Calculated properties

[r2SCAN, of the electrons alone, at long wavelengths] MgB2O4 (Pbcn): optical anisotropy Δn = 0.098, real part of the refractive index = 1.636; vs experiment: MgB2O4 (phase not stated): refractive index 1.605 (at 589 nm, least principal value)
[r2SCAN+rVV10] scheelite-type dysprosium orthoniobate: E_form = -3.54 eV/atom
[r2SCAN+rVV10] Y2HfO5 (No. 63): computed energy band gap = 4.62 eV
[AMSET (on r2SCAN's bands)] K4MgMo3O12 (No. 2): electron drift mobility in the photodiode = 0.2 cm² V⁻¹ s⁻¹, μ_p in the photodiode = 0.1 cm² V⁻¹ s⁻¹
[r²SCAN] (112) NaBa4Cd3 surface (No. 47): surface energy σ = 0.40 J m-2
[Boltzmann equation in r2SCAN, with N's mass set to 29] actinium mononitride (No. 186), temperature: 300, mass of: N, mass: 29.0: Tr(κ_ph)/3 at T = 300 K from the phonon Boltzmann equation at the r2SCAN level, with one atomic species assigned a different mass = 16.63 W/(m K), maximum directional κ_L at 300 K from the r2SCAN phonon Boltzmann transport equation with one element's mass modified = 20.45 W/(m K), lowest directional κ_L at 300 K (r2SCAN, phonon BTE, mass of one element altered) = 14.73 W/(m K), κ_L,max/κ_L,min at 300 K (r²SCAN, BTE, mass of one element modified) = 1.39, direction-averaged κ_L at 300 K without isotope scattering (r2SCAN phonon BTE, modified atomic mass for one element) = 16.63 W/(m K), mean phonon Γ/ω at 300 K (r2SCAN BTE, atomic mass of one species altered) = 1.50 %
[the Boltzmann equation for a metal (on r2SCAN's electron-phonon coupling, with PBEsol's spin-orbit correction)] Ti2Ta2C3 (No. 12): conduction-electron mean free path at 300 K calculated with r2SCAN plus any correction for spin-orbit interaction = 10.3 nm, phonon contribution to the electrical resistivity at 300 K = 30.69 μΩ·cm, ρ(300 K) for 8 nm × 8 nm wire (r2SCAN, SOC-corrected where applicable) = 54.0 μΩ·cm, r2SCAN Drude scattering time τ of electrons at 300 K, including any SOC correction = 24.9 fs, resistivity along the most resistive direction divided by that along the least resistive (r²SCAN, any spin-orbit correction included) = 1.40, lowest principal value of ρ_e-ph at 300 K from r2SCAN with any correction for spin-orbit interaction = 25.23 μΩ·cm
[r²SCAN] (11-2) Ag2SiS3 surface (No. 14): surface energy σ = 0.33 J m-2
[r²SCAN] CsCl-type YbRu: volume = 18.5 Å³ per atom
[r²SCAN] AlSiTe (No. 166): E_form = -0.31 eV/atom
[r²SCAN] YNi4In6 (I-42m): shear modulus = 56 GPa, Young modulus = 142 GPa
[r2SCAN+D4] Ge2As2Te5 (P-3m1), (0001) surface: valence band maximum below the vacuum level = 4.83 eV
[DD-RSH-CAM with spin-orbit coupling] Ca4Te3Se (No. 115): computed energy band gap = 3.67 eV
[HSE06+D3] Na2PdS2 (No. 36): computed minimum vertical gap between the valence and conduction bands = 2.68 eV, density = 3.87 g/cm³, signed distance to the hull of all other phases (positive above) = -33 meV per atom
[r2SCAN+rVV10] Mo2Te3Se (P3m1): incompressibility = 42 GPa
[HSE] Rb2GeS3 (No. 12): computed energy band gap = 3.39 eV
[GGA-PBEsol] Sc4Ag3Ga (No. 123): shear modulus = 35 GPa, Young modulus = 93 GPa
[r²SCAN] Zn2WO4 (Imm2): shear modulus = 66 GPa, Young modulus = 176 GPa
[r2SCAN+rVV10] Ba2ZnO3 (No. 15): incompressibility = 88 GPa
[r2SCAN+rVV10] Ag2In2TeS3 (No. 5): E_form = -0.48 eV/atom
[r²SCAN] Ca2CuGe2 (No. 12): hyperbolic bandwidth = 0.02 eV, C* (CIE L*C*h) = 2, L* colour parameter = 72.8, a* = 0.00, b* value = -2, plasma energy (minimum over polarisation directions) = 2.50 eV
[r2SCAN with the gap of G0W0@r2SCAN, with independent particles] orthorhombic perovskite calcium titanium trioxide, gap: G0W0, wavelength: 193, period: 100, width: 30, height: 150: thin-film refractive index (n) at λ = 193 nm = 2.32, 193 nm k value of the film = 1.75
[r2SCAN+rVV10] BaB2S4 (No. 9): κ_lat along the a axis at 300 K from the phonon Boltzmann equation in r2SCAN = 1.50 W/(m K), lattice thermal conductivity along the b axis at 300 K (BTE, r2SCAN) = 0.95 W/(m K), κ_L,c(300 K) from DFT (r2SCAN) + phonon BTE = 2.73 W/(m K), MFP below which phonons contribute 50% of κ_lat at 300 K (r²SCAN, BTE) = 15.4 nm, isotopically pure average lattice thermal conductivity at 300 K (r2SCAN, BTE) = 1.64 W/(m K), 4ph scattering rate Γ_4ph normalised by the total rate for heat-carrying modes at 300 K (BTE with r2SCAN force constants) = 14.0 %
[the Boltzmann equation for a metal (on r2SCAN's electron-phonon coupling, with PBEsol's spin-orbit correction)] HfZr4C4 (C2/m), spin-orbit: if heavy: phonon contribution to the electrical resistivity at 300 K at the r2SCAN level, with any spin-orbit coupling (SOC) correction included = 21.78 μΩ·cm, phonon-limited resistivity along the most conductive direction at 300 K = 15.39 μΩ·cm, electrical resistivity anisotropy ratio (max/min) = 2.54, conduction-electron mean free path at 300 K calculated with r2SCAN plus any correction for spin-orbit interaction = 10.8 nm, r2SCAN Drude scattering time τ of electrons at 300 K, including any SOC correction = 19.4 fs, ρ(300 K) for 8 nm × 8 nm wire (r2SCAN, SOC-corrected where applicable) = 30.6 μΩ·cm
[r²SCAN] Mn2ScO6 (No. 162) (remark: without scattering by electrons or spins; metallic, and in good metals electrons carry most of the heat; the lattice part leaves out scattering by electrons, so may be too high): κ_lat along the a axis at 300 K from the phonon Boltzmann equation in r2SCAN = 11.51 W/(m K), lattice thermal conductivity along the b axis at 300 K (BTE, r2SCAN) = 11.51 W/(m K), κ_L,c(300 K) from DFT (r2SCAN) + phonon BTE = 7.05 W/(m K), isotopically pure average lattice thermal conductivity at 300 K (r2SCAN, BTE) = 10.03 W/(m K), maximum directional lattice thermal conductivity at 300 K from the Boltzmann transport equation with r2SCAN = 11.51 W/(m K)
[r²SCAN] (103) Mo5Mn surface (No. 123): surface energy σ = 2.79 J m-2
[r2SCAN+rVV10] (110) Li2In2GeS6 surface (No. 9) (remark: may be polar): surface energy σ = 0.51 J m-2
[r2SCAN, from the optical spectrum] YB6 (Pm-3m): Drude plasma frequency = 5.87 eV; vs experiment: plasma energy 5.2 eV (by optical spectroscopy, on a single crystal)
[r²SCAN] K3TbCl6 (No. 14): density = 2.61 g/cm³, signed distance to the hull of all other phases (positive above) = 8 meV per atom
[r2SCANh] BaLu2O4 (No. 62): computed minimum vertical gap between the valence and conduction bands = 4.46 eV, density = 8.84 g/cm³, signed distance to the hull of all other phases (positive above) = -3 meV per atom
[DD-r2SCANH with spin-orbit coupling] AgIn5Se4S4 (No. 111): computed energy band gap = 1.49 eV
[r²SCAN] Sc2ZnS (No. 63): r2SCAN Fermi-surface spread of the superconducting gap Δ_k, including any spin-orbit correction = 89 %, clean-limit λ_L (r2SCAN, SOC-corrected where applicable) = 70 nm, coherence length ξ of the defect-free superconductor from r2SCAN, with any correction for spin-orbit interaction = 442 nm, product λ⟨ω²⟩ of EPC constant and mean square phonon frequency in r2SCAN, with any SOC correction = 166 meV², ω_log = 14.2 meV